{"formula": "In₂RhIr(110) slab", "sg": "Fm3̄m", "case": "9.1 Å film", "xc": "PBEsol+DMFT", "largest lasting moment of a d shell in the paramagnet [μB]": 0.103, "largest instantaneous moment of a d shell [μB]": 1.165, "mass enhancement of the quasiparticles": 1.075}
{"formula": "Pb₃Se₂Te", "sg": "C2/m", "xc": "HSE06", "lattice constant a [Å]": 7.716, "lattice constant b [Å]": 13.34, "lattice constant c [Å]": 4.437, "density [g/cm³]": 8.068, "mean distance to the nearest neighbour [Å]": 3.094, "mean distance from Se to its 6 nearest neighbours [Å]": 3.116}
{"formula": "ordered BaSe₀.₂₅Te₀.₇₅", "sg": "Cmmm", "case": "V(Ba)⁰ (next to 2 Se and 4 Te), 32-atom cell, from the pure elements", "xc": "r2SCAN+D3(BJ)", "formation energy [eV]": 7.0}
{"formula": "ordered Rb₂Se₀.₅Te₀.₅", "sg": "R3̄m", "xc": "PBEsol", "volume [Å³ per atom]": 46}
{"formula": "ordered Hf₀.₅Ti₁.₅Pt₃", "sg": "Amm2", "xc": "LDA", "density of states within about 0.4 eV of the Fermi level [states/eV per atom]": 0.684}
{"formula": "ZrS3", "case": "Cl substituting for S (3-fold site) in a sheet, 8.33% Cl", "xc": "HSEsol", "theoretical gap between filled and empty levels [eV]": 0.000}
{"formula": "La3P2S", "sg": "P-3m1", "xc": "WC", "theoretical band gap [eV]": 0.0}
{"formula": "MnCo3", "sg": "I4/mmm", "case": "(100) surface, 6.9 Å film", "xc": "r2SCAN", "remark": "doubtful", "work function [eV]": 4.4}
{"formula": "ZnMgCd₂Y₄As₄O₄", "sg": "I4̄2m", "xc": "MS-PBEl", "remark": "doubtful: it includes the strain energy of another functional's geometry", "energy of mixing from Y2CdZnAs2O2 and Y2CdMgAs2O2 in the P-4m2 structure [meV/atom]": 1.806}
{"formula": "Ni2CuAl", "sg": "I4/mmm", "case": "(100) surface, 7.4 Å film", "xc": "LDA", "density of states within about 0.2 eV of the Fermi level [states/eV per atom]": 0.545}
{"formula": "ordered HgSe₀.₁₂₅Te₀.₈₇₅", "sg": "P4̄2m", "case": "Bi(Te) (site 2 of 4), 1 in 14", "xc": "HSE06", "theoretical gap between filled and empty levels [eV]": 0.000}
{"formula": "Ag", "sg": "Fm-3m", "case": "(311) surface, 8.6 Å film", "xc": "PBEsol", "theoretical band gap [eV]": 0.0, "observed": "bulk Ag (Fm-3m): band gap = 0 eV (a metal, no gap)"}
{"formula": "ScTe(112̄0) slab", "sg": "P6₃/mmc", "case": "10.2 Å film", "xc": "HSE06", "work function [eV]": 3.2}
{"formula": "KScSeTe", "sg": "R3m", "case": "(11-20) surface, 4.1 Å film", "xc": "HSE03", "remark": "doubtful: it includes the strain energy of another functional's geometry", "surface energy [J/m²]": 0.3}
{"formula": "Sn₃Sr₂O₈", "sg": "C2/m", "xc": "HSE06", "volume [Å³ per atom]": 15}
{"formula": "BeMgSi₂P₄", "sg": "I4̄", "xc": "r2SCAN", "lattice constant a [Å]": 5.365, "lattice constant c [Å]": 10.41}
{"formula": "In₈Mg", "case": "(001)-oriented film, about 10 Å thick, with Cd for the outermost In", "xc": "PBEsol", "work function [eV]": 4.2}
{"formula": "Ti₆BP₂", "sg": "P6̄2m", "case": "V(Ti)⁰ (12-fold site), 27-atom cell", "xc": "HISS", "density of states within about 0.4 eV of the Fermi level [states/eV per atom]": 0.406}
{"formula": "Pt₄Co₃W₂(100) slab", "sg": "C2/m", "case": "12.1 Å film", "xc": "PBEsol", "net magnetic moment [μB per atom]": 0.3}
{"formula": "Bi₂In₄Ba", "sg": "P4₂/mnm", "xc": "PBEsol", "formation energy [eV per atom]": -0.3}
{"formula": "o-HfO₂", "sg": "Pca2₁", "case": "Mg(Hf), 1 in 8", "xc": "PBEsol", "net spin moment of the cell [μB]": 2, "largest spin moment on one atom [μB]": 0.360}
{"formula": "CuTi₄Si₄(010) slab", "sg": "C2/m", "case": "7.2 Å film", "xc": "r2SCAN", "surface energy [J/m²]": 2.5}
{"formula": "Ti₂CaO₄", "sg": "Cmcm", "case": "Pt(Ca), 1 in 6", "xc": "HSE06", "remark": "doubtful: it includes the strain energy of another functional's geometry", "substitution energy [eV]": 4.7}
{"formula": "ordered Ga₀.₈₇₅Al₀.₁₂₅As", "sg": "P3m1", "case": "Se(As) (site 7 of 8), 4.17% Se", "xc": "r2SCAN", "lattice constant a [Å]": 4.015, "lattice constant c [Å]": 26.30, "mean distance from the doped site to its 4 nearest neighbours [Å]": 2.562, "change in volume per atom [%]": 0.779}
{"formula": "Nb", "case": "Fe(Nb), 1 in 32", "xc": "PBEsol", "density of states within about 0.4 eV of the Fermi level [states/eV per atom]": 1.308}
{"formula": "Ti₂Ge(100) slab", "sg": "P4/nmm", "case": "11.0 Å film", "xc": "PBEsol", "density of states within about 0.2 eV of the Fermi level [states/eV per atom]": 1.266}
{"formula": "Mg4IrCu", "sg": "P4/mmm", "case": "neutral Cu-on-Mg antisite (13-fold site), 24-atom cell", "xc": "r2SCAN+SOC", "density of states within about 0.4 eV of the Fermi level [states/eV per atom]": 0.314}
{"formula": "Ag₅Au", "sg": "P6̄2m", "case": "Zn(Ag) (next to 9 Ag and 3 Au), 1 in 30", "xc": "PBEsol", "remark": "doubtful", "substitution energy [eV]": -0.1}
{"formula": "InAlPSb", "sg": "P3m1", "xc": "optB88-vdW", "density of states within about 0.4 eV of the Fermi level [states/eV per atom]": 0.114}
{"formula": "Sn6Ge7Si3", "sg": "Pm", "case": "neutral Ge vacancy (site 2 of 7), 32-atom cell", "xc": "MS1", "theoretical gap between filled and empty levels [eV]": 0.000}
{"formula": "kaliochalcite (KH₃Cu₂S₂O₁₀)", "case": "V(Cu)⁰, 36-atom cell, from the pure elements", "xc": "PBEsol", "formation energy [eV]": 2.1}
{"formula": "Ca2Ni", "sg": "P-1", "xc": "PBEsol", "volume [Å³ per atom]": 28}